formula; space group; system; measured; theory; remark; result
Pt₄RuFe; Cmmm; -; -; AM05; doubtful: it includes the strain energy of another functional's geometry; energy of mixing ΔE_mix (reference states: RuPt₂ and FePt₂, both in space group I4/mmm) 9.798 meV atom⁻¹
AuLaSe₂; C2/m; -; -; MACE-MPA-0 (machine-learned potential); -; E_form -1.2 eV atom⁻¹
cotunnite (lead dichloride); -; -; volume = 25.91 Å³/atom (diffraction); GGA-PBEsol; -; average volume per atom 26 Å³/atom
Nb2GaC MAX phase; P63/mmc; +2.4% biaxial strain in the (10-10) plane, other dimensions held; -; CHGNet 0.3.0 (machine-learned potential); -; "ΔE vs. the undeformed cell 12.28 meV atom⁻¹; mean in-plane stress σ_∥ (positive = tensile) 5.495 GPa"
CuAl; P6/mmm; +1.2% [1-100] uniaxial strain; unstrained CuAl (η, C2/m): density = 5.31 g/cm³; r²SCAN; -; "unit-cell parameter a 5.029 angstrom; density 5.027 g/cm^3; mean distance to the closest neighbouring atom 2.493 angstrom; shortest Al–neighbor distance in the first coordination shell 2.478 angstrom; longest Al bond length in the first coordination shell 2.523 angstrom; avg. transverse strain ε_T -0.376 %"
Hg₄CdSeTe₄; R3m; +4.5% biaxial strain parallel to (11-20), zero out-of-plane strain; -; Stillinger-Weber (force field); -; "ΔE vs. the undeformed cell 38.34 meV atom⁻¹; mean in-plane stress σ_∥ (positive = tensile) 3.876 GPa"
Au₃Pt; C2/m; (001)-plane biaxial strain: +2.4%; -; r²SCAN; -; average volume per atom 17 Å³/atom
Ti6PdCu; Pm-3; -; -; r²SCAN; -; bulk elastic modulus 137 GPa
TaZrC₂; R-3m; -; -; r²SCAN; -; "density 10.26 g/cm^3; mean distance to the closest neighbouring atom 2.267 angstrom; unit-cell parameter a 3.230 angstrom; lattice parameter c 15.92 angstrom; average distance from the Zr site to its 6 nearest neighbors 2.333 angstrom"
Ir₅V₃; Amm2; -; -; r2SCAN+D3(BJ); doubtful: it includes the strain energy of another functional's geometry; E_form -0.5 eV atom⁻¹
ZrAuGa; F-43m; +1.5% uniaxial strain along [001], other dimensions held; -; r²SCAN; -; "mean distance to the closest neighbouring atom 2.726 angstrom; shortest Au–neighbor distance in the first coordination shell 2.726 angstrom; longest Au bond length in the first coordination shell 2.726 angstrom"
InLuSe₂; R3m; -; -; r²SCAN; without LO-TO splitting; highest Γ-point phonon frequency 168 1/cm